Calculations on aluminum vanadate (P$\bar{4}$2$_{1}$m, #113) with r2SCAN (remark: doubtful: it includes the strain energy of another functional's geometry) yield a formation enthalpy of -2.71 eV per atom.

Calculations on cubic vanadium nitride with LDA yield an atomic volume of 8.4 A^3/atom. Measurements on VN (Fm-3m) find a volume of 8.82 Å³/atom (293 K, diffraction).

With r2SCAN, we obtain for InMn$_{2}$NaTe$_{4}$ (I$\bar{4}$2m, #121) (uniaxially strained by +4.5% along [110]) a net spin moment of 0.00 Bohr magnetons per atom.

Calculations on W2GeSi3 (Amm2) (+3% biaxial strain in the (100) plane, other dimensions held) with PET-OMAD-S (machine-learned potential) yield an E$_{strained}$ − E$_{unstrained}$ of 38.82 meV/atom and an average in-plane stress (tensile positive) of 13.92 GPa.